Computed values

With revTPSS, we obtain for tetragonal GaNi2Pd (space group P4/mmm, No. 123) (+1.6% (110) biaxial strain, out-of-plane dimension fixed) a net magnetic moment of 0.2 μB per atom.

Experimentally, AgNCO (P21/m) has a volume of 14.89 Å³/atom (diffraction). Calculations on monoclinic AgNCO (space group P21/m, No. 11) with rVV10 yield a volume of 15 Å³ per atom.

With MACE-MPA-0 (machine-learned potential), we obtain for hexagonal BeNaAs (space group P-6m2, No. 187) a bulk modulus of 46 GPa.

With GGA-PBEsol, we obtain for Ta7NbPt4 (space group I4mm) a theoretical band gap of 0.0 eV.

With DFT-LDA, we obtain for cubic ZnRhZrMg (space group F-43m, No. 216) (remark: without LO-TO splitting) a highest zone-center phonon frequency of 278 cm⁻¹.

Calculations on Y2TeSe (space group R3m) (-1.5% uniaxial strain along [11-20]) with BEEF-vdW yield a density of states within about 0.2 eV of the Fermi level of 0.218 states/eV per atom, an energy relative to the unstrained cell of 1.511 meV/atom and a uniaxial stress, positive in tension of -1.152 GPa.

With DFT-LDA, we obtain for orthorhombic CaGe2Te3 (space group Immm, No. 71) a formation energy of -0.6 eV per atom.

Calculations on tetragonal GaAgNi2 (space group I4/mmm, No. 139) with GGA-PBEsol yield a density of states within about 0.2 eV of the Fermi level of 0.364 states/eV per atom, a mean Fermi velocity of 6.644 10⁵ m/s, a shear modulus (Hill average) of 47.90 GPa, a Young's modulus (Hill average) of 131.5 GPa, an elastic constant C11 of 211.7 GPa and an elastic constant C12 of 147.9 GPa.

With PET-OMat-S (machine-learned potential), we obtain for tetragonal VTaCu6Te8 (space group P-4m2, No. 115) a bulk modulus of 30 GPa.

Calculations on hexagonal CrC2 (space group P6422, No. 181) with GGA-PBEsol (remark: doubtful) yield a density of states within about 0.2 eV of the Fermi level of 0.506 states/eV per atom.

Calculations on Na2SnZrSe4 (space group P2/m) with GGA-PBEsol yield a shear modulus (Hill average) of 25.02 GPa, a Young's modulus (Hill average) of 61.91 GPa, a Poisson's ratio (Hill average) of 0.237, a longitudinal speed of sound in a polycrystal of 3.853 km/s, a transverse speed of sound in a polycrystal of 2.262 km/s and an elastic Debye temperature of 257.8 K.

Calculations on rhombohedral Pd3Mo (space group R-3m, No. 166) with HSE yield a volume of 15 Å³ per atom.

Calculations on rock-salt indium(II) telluride with LAK yield a density of states within about 0.4 eV of the Fermi level of 0.440 states/eV per atom.

Calculations on titanium(IV) oxide(B) (space group C2/m, No. 12) with r²SCAN yield a shortest distance from Ti to another atom of 1.770 Å.

As measured, CdSe (hexagonal, P63mc) has a thermal conductivity of 6.9 W/(m K) (single crystal, along c, undoped). As measured, unstrained CdSe (hexagonal, P63mc) has a thermal conductivity of 0.09 W/(cm K). Calculations on wurtzite CdSe (space group P63mc) (+2.25% shear strain between [1-100] and [0001]) with GGA-PBEsol yield a lowest optical phonon at the zone centre (negative if imaginary) of 32.97 cm⁻¹, a mean lattice thermal conductivity at 300 K of 7.152 W/(m K), a lattice thermal conductivity along the c axis at 300 K of 7.503 W/(m K) and a mean lattice thermal conductivity at 300 K with a single isotope of each element of 7.333 W/(m K).

Calculations on As2OSeS (space group P1) (-1.6% biaxial strain in the (010) plane) with DFT-LDA (remark: doubtful: it relaxed to a cell whose proportions differ from the given one's by over 8%) yield a mean in-plane stress, positive in tension of -0.555 GPa.